Calculated properties

Q: What does MGGAC give for rhombohedral YAl2Ga2N5 [R3m] (in the ScAl2Ga2N5 lattice)?
A: The computed VBM–CBM gap is 2.91 eV.

Q: What does TASK give for rhombohedral CuGeSbTe [R3m] (+3.6% [0001]/[11-20] shear strain)?
A: The computed VBM–CBM gap is 0.00 eV.

Task: estimate the SG4 result for AlP [P42/mnm] (-3% biaxial strain in the (100) plane).
Answer: computed VBM–CBM gap 1.60 eV
When unstrained AlP (cubic, F-43m) is measured, the band gap is 2.42 eV.

Task: estimate the r2SCAN result for tetragonal TiPtHg [P4/nmm] (+3.6% [100]/[001] shear strain).
Answer: computed VBM–CBM gap 0.00 eV

Task: estimate the rSCAN result for tetragonal Sc3Ru2Tl [P4/mmm] (in the Sc3Ru2Al lattice).
Answer: computed VBM–CBM gap 0.00 eV

Task: estimate the DD-PBE0 result for orthorhombic MgZn3O4 [Pmm2].
Answer: computed VBM–CBM gap 3.70 eV
In experiments on Mg0.25Zn0.75O (alloy, wurtzite, P63mc), the band gap is 3.8 eV (film, 300 K, optical absorption).

Q: What does HSE06 give for Ir2In2B [Immm] (at 1.5 GPa)?
A: The computed VBM–CBM gap is 0.00 eV.

Task: estimate the HISS result for monoclinic CuZnGaSe3 [Cm].
Answer: computed VBM–CBM gap 1.71 eV

Q: What does HSE06 give for CaPdCu2 [R3m]?
A: The computed VBM–CBM gap is 0.00 eV.

Q: What does r2SCAN give for AlB2-type NbB2 (ε_biax = -1.6% in the (10-10) plane)?
A: The computed VBM–CBM gap is 0.00 eV.
Experiment gives unstrained NbB2 (P6/mmm) a band gap of 0 eV (a metal, no gap).

Q: What does LDA give for monoclinic BiPSe2I2 [Pm]?
A: The computed VBM–CBM gap is 0.77 eV.

Task: estimate the r2SCAN+D3(BJ) result for tetragonal V3S2 [I4/mmm] (pressure: 3 GPa).
Answer: computed VBM–CBM gap 0.00 eV